rhombohedral Mg₂YCu₉ in R3̄m
functional: r2SCAN
length of lattice vector a: 4.976 Å
unit cell dimension c: 23.93 Å

monoclinic MgZnSiO₄ in Cm
functional: r2SCAN
length of lattice vector a: 10.16 Å
b-axis length: 6.000 Å
unit cell dimension c: 7.030 Å

monoclinic Pd₁₄PtAu₁₈ in C2/m
functional: PBEsol
length of lattice vector a: 14.61 Å
b-axis length: 10.41 Å
unit cell dimension c: 7.524 Å

tetragonal Pb₇SnS₈ in I4/mmm
functional: r2SCAN
length of lattice vector a: 8.417 Å
unit cell dimension c: 11.94 Å

monoclinic Na₅NpO₆ in C2/m, point defect Sr_Na (site 3 of 3), substitution level 1/15
functional: PBEsol
length of lattice vector a: 5.892 Å
b-axis length: 10.09 Å
unit cell dimension c: 5.770 Å
mean distance between the dopant and its 6 nearest neighbours: 2.435 Å
per-atom volume change ΔV/V0: 3.183 %

tetragonal MgY₂In₉ in P4/mmm
functional: r2SCAN
length of lattice vector a: 4.576 Å
unit cell dimension c: 14.02 Å

monoclinic Ga₃Al₅As₆Sb₂ in Cm, point defect Sn_Sb (next to 3 Al and 1 Ga), substitution level 1/6
functional: r2SCAN
length of lattice vector a: 7.079 Å
b-axis length: 4.090 Å
unit cell dimension c: 27.05 Å
mean distance between the dopant and its 4 nearest neighbours: 2.595 Å
per-atom volume change ΔV/V0: -0.053 %

YRu2Ga2B in P4/mmm
functional: r2SCAN
length of lattice vector a: 4.158 Å
unit cell dimension c: 5.410 Å

T′-La₄Ni₃O₈
functional: r2SCAN
length of lattice vector a: 3.950 Å
unit cell dimension c: 26.23 Å
observed: a = 3.971, c = 26.106 Å (diffraction)

hexagonal K₂AgAuTe₂ in P6̄m2
functional: r2SCAN
length of lattice vector a: 4.748 Å
unit cell dimension c: 9.709 Å
theoretical density: 5.591 g cm⁻³
mean distance to the closest neighbouring atom: 3.048 Å
shortest nearest-neighbor distance: 2.741 Å

tetragonal HfZnAl₂ in P4/mmm, point defect In_Zn, substitution level 1/8
functional: r2SCAN
length of lattice vector a: 4.067 Å
unit cell dimension c: 4.013 Å
mean distance between the dopant and its 12 nearest neighbours: 2.921 Å
per-atom volume change ΔV/V0: 1.558 %

trigonal Mo₂SnS₆ in P3m1
functional: r2SCAN+D3(BJ)
length of lattice vector a: 3.309 Å
unit cell dimension c: 18.37 Å

tetragonal Mg₂AgGaSe₄ in I4̄2m
functional: r2SCAN
length of lattice vector a: 6.011 Å
unit cell dimension c: 11.33 Å

Ta2NbW4 in Cm, Hf substituting for Ta (8-fold site), 1 in 8
functional: r2SCAN
length of lattice vector a: 4.592 Å
b-axis length: 3.205 Å
unit cell dimension c: 16.11 Å
mean distance between the dopant and its 8 nearest neighbours: 2.812 Å
per-atom volume change ΔV/V0: 0.535 %

hexagonal YGaO₃ in P6₃cm, point defect Zn_Ga, substitution level 1/6
functional: r2SCAN
length of lattice vector a: 6.078 Å
unit cell dimension c: 11.58 Å
mean distance between the dopant and its 5 nearest neighbours: 2.033 Å
per-atom volume change ΔV/V0: 0.530 %

tetragonal FeCoNi₂ in P4/mmm
functional: r2SCAN
length of lattice vector a: 3.482 Å
unit cell dimension c: 3.582 Å